Simulation summary

Within PBE, YbAgGe [P-62m] is found to have an elastic stiffness coefficient c33 of 92.5 GPa, an elastic stiffness coefficient c44 of 47.5 GPa and an elastic stiffness coefficient c66 of 28.8 GPa. Experimentally, it has a C33 of 39.7 GPa (hexagonal, single crystal, 4.2 K, zero field, ultrasonic phase comparison), a C44 of 34.4 GPa (single crystal, 4.2 K, zero magnetic field, ultrasonic phase comparison) and a C66 of 25 GPa (single crystal, 4.2 K, zero magnetic field, ultrasonic phase comparison). Within r2SCAN0, cubic strontium germanate is found to have an elastic stiffness coefficient c33 of 366 GPa, an elastic stiffness coefficient c44 of 178 GPa and an elastic stiffness coefficient c66 of 178 GPa. zircon-type erbium orthovanadate was studied in PBE+U, where its elastic stiffness coefficient c33 equals 302 GPa, its elastic stiffness coefficient c44 equals 46.0 GPa and its elastic stiffness coefficient c66 equals 20.9 GPa. In the lab, it shows a C33 of 313 GPa (Brillouin scattering), a C44 of 50.1 GPa (Brillouin scattering) and a C66 of 17.7 GPa (Brillouin scattering). Within vdW-DF2, CuSiO3·H2O [R-3] is found to have an elastic stiffness coefficient c33 of 145 GPa, an elastic stiffness coefficient c44 of 37.4 GPa and an elastic stiffness coefficient c66 of 35.0 GPa. scheelite lithium lutetium fluoride was studied in r2SCAN+rVV10, where its elastic stiffness coefficient c33 equals 189 GPa, its elastic stiffness coefficient c44 equals 43.2 GPa and its elastic stiffness coefficient c66 equals 21.0 GPa. Within vdW-DF3-opt2, L12 trinickel aluminide is found to have an elastic stiffness coefficient c33 of 259 GPa, an elastic stiffness coefficient c44 of 133 GPa and an elastic stiffness coefficient c66 of 133 GPa. Measurements on Ni3Al (Pm-3m) find a C44 of 125 GPa (quoted from Yoo). face-centered cubic platinum was studied in rVV10, where its elastic stiffness coefficient c33 equals 278 GPa, its elastic stiffness coefficient c44 equals 52.0 GPa and its elastic stiffness coefficient c66 equals 52.0 GPa. Experimentally, it has a C44 of 76.5 GPa (single crystal, 300 K). baryte (barium sulfate) was studied in HSE06+D3, where its elastic stiffness coefficient c33 equals 116 GPa, its elastic stiffness coefficient c44 equals 7.0 GPa and its elastic stiffness coefficient c66 equals 25.8 GPa. rutile (titanium dioxide) was studied in r2SCAN0, where its elastic stiffness coefficient c33 equals 569 GPa, its elastic stiffness coefficient c44 equals 141 GPa and its elastic stiffness coefficient c66 equals 258 GPa. Experimentally, it has a C33 of 469.9 GPa (rutile, single crystal), a C44 of 125 GPa (rutile, single crystal, 293 K) and a C66 of 189.4 GPa (rutile, single crystal). hcp holmium [P6_3/mmc] was studied in optB86b-vdW, where its elastic stiffness coefficient c33 equals 91.5 GPa, its elastic stiffness coefficient c44 equals 27.2 GPa and its elastic stiffness coefficient c66 equals 27.2 GPa. As measured, Ho (P63/mmc) has a C33 of 80.15 GPa (α, hcp, single crystal, 300 K, adiabatic) and a C44 of 26.1 GPa (hcp, 300 K). Within vdW-DF-cx, rhodium triarsenide [Im-3] is found to have an elastic stiffness coefficient c33 of 242 GPa, an elastic stiffness coefficient c44 of 72.9 GPa and an elastic stiffness coefficient c66 of 72.9 GPa. Within HSEsol, layered perovskite distrontium ruthenate [I4/mmm] is found to have an elastic stiffness coefficient c33 of 281 GPa, an elastic stiffness coefficient c44 of 65.1 GPa and an elastic stiffness coefficient c66 of 59.2 GPa. Experimentally, it has a C33 of 257.2 GPa (tetragonal layered perovskite, single crystal, 4 K, resonant ultrasound spectroscopy), a C44 of 69.5 GPa (tetragonal layered perovskite, single crystal, 4 K, resonant ultrasound spectroscopy) and a C66 of 65.5 GPa (tetragonal layered perovskite, single crystal, 4 K, resonant ultrasound spectroscopy). Within vdW-DF3-opt2, RuB2-type osmium diboride is found to have an elastic stiffness coefficient c33 of 765 GPa, an elastic stiffness coefficient c44 of 195 GPa and an elastic stiffness coefficient c66 of 192 GPa. B2 nickel monoaluminide was studied in optB86b-vdW, where its elastic stiffness coefficient c33 equals 216 GPa, its elastic stiffness coefficient c44 equals 119 GPa and its elastic stiffness coefficient c66 equals 119 GPa. When it is measured, the C44 is 116.8 GPa (single crystal). goslarite (ZnSO4·7H2O) was studied in RPBE, where its elastic stiffness coefficient c33 equals 17.6 GPa, its elastic stiffness coefficient c44 equals 7.6 GPa and its elastic stiffness coefficient c66 equals 13.4 GPa. Within r2SCAN+D4, Yb2Ti2O7 [Fd-3m] is found to have an elastic stiffness coefficient c33 of 371 GPa, an elastic stiffness coefficient c44 of 105 GPa and an elastic stiffness coefficient c66 of 105 GPa.